Computed values

According to PBE+D3, AlIn₄As₅ (space group I4̄m2, tetragonal) (-2.4% uniaxial strain along [100]) has a mean atomic volume of 27.6 A^3/atom.

At the DFT-PBEsol level, Ni₂GeSi (space group P2₁, monoclinic) (+0.5% biaxial strain in the (001) plane) shows a mean atomic volume of 12.0 A^3/atom.

At the DFT-PBE level, Ni2AuSn (space group Fm-3m) shows a mean atomic volume of 14.8 A^3/atom.

According to r²SCAN+D3(BJ), selenium (space group P3₁21, trigonal) (-0.75% biaxial strain in the (0001) plane) (remark: doubtful: it relaxed to a cell whose proportions differ from the given one's by over 8%) has a mean atomic volume of 26.6 A^3/atom. In experiments on unstrained Se (P3221), the volume is 27.10 Å³/atom (diffraction).

According to DFT-PBEsol, Mg5Au (space group R32) has a mean atomic volume of 19.8 A^3/atom.

At the PET-OMat-S (machine-learned potential) level, Sn₄SeTe₃ (space group P4/mmm, tetragonal) (-3% biaxial strain in the (001) plane) shows a mean atomic volume of 29.9 A^3/atom.

According to PET-OMAD-S (machine-learned potential), Nb₅TiN₆ (space group Cmmm, orthorhombic) has a mean atomic volume of 10.3 A^3/atom.

At the rigid-ion Morse (force field) level, Al₃ScO₆ (space group R32, rhombohedral) (R32 order with 50% unlike pairs) shows a mean atomic volume of 9.3 A^3/atom.

According to PBE+U, NiLi₆B₄O₁₀ (space group P1̄, triclinic) has a mean atomic volume of 9.5 A^3/atom.

According to DFT-PBEsol, CuAu-ordered copper indium diselenide has a mean atomic volume of 24.1 A^3/atom. In experiments on CuInSe2 (I-42d), the volume is 24.24 Å³/atom (diffraction).

According to DFT (LDA), Ga4Al3N7 (space group R3m) has a mean atomic volume of 10.8 A^3/atom.

At the MACE-MPA-0 (machine-learned potential) level, Sn₂HfBa₃O₉ (space group Cmmm, orthorhombic) shows a mean atomic volume of 14.7 A^3/atom.

According to DFT-PBE, Ge2Si (space group Pm) has a mean atomic volume of 22.7 A^3/atom.

According to GFN1-xTB (tight binding), Ga4P3As (space group Amm2) (at 6 GPa) has a mean atomic volume of 21.1 A^3/atom.

According to DFT-PBE, SnRu₂SeS₂ (space group Pc, monoclinic) (+2% biaxial strain in the (010) plane) has a mean atomic volume of 18.7 A^3/atom.

According to DFT-PBE, InAlGa2P4 (space group Cm) has a mean atomic volume of 22.2 A^3/atom.

At the DFT-PBE level, Zr₅HfN₆ (space group P6̄m2, hexagonal) shows a mean atomic volume of 12.1 A^3/atom.

At the DFT-PBEsol level, SnHfO₄ (space group P2₁2₁2, orthorhombic) shows a mean atomic volume of 12.0 A^3/atom.

At the DFT-PBE level, TaTiO₄ (space group Pmn2₁, orthorhombic) (-2% biaxial strain in the (100) plane) shows a mean atomic volume of 11.2 A^3/atom.

According to DFT-r2SCAN, w-aluminum nitride has a mean atomic volume of 10.4 A^3/atom. Experiment gives AlN (P63mc) a volume of 10.43 Å³/atom (diffraction).

According to MACE-MPA-0 (machine-learned potential), Mg2CdZnO4 (space group P4/mmm) (-2% biaxial strain in the (110) plane) has a mean atomic volume of 10.8 A^3/atom.

At the PET-MAD-S 1.6 (machine-learned potential) level, Ba₂OI₂ (space group Cmmm, orthorhombic) (+1% uniaxial strain along [010]) shows a mean atomic volume of 35.0 A^3/atom.

According to PET-OMAD-S (machine-learned potential), Nb2AsP (space group Imm2) (-1.5% uniaxial strain along [010]) has a mean atomic volume of 16.3 A^3/atom.

According to PET-OMat-S (machine-learned potential), HfTiNb₂O₈ (space group Pmmm, orthorhombic) has a mean atomic volume of 12.1 A^3/atom.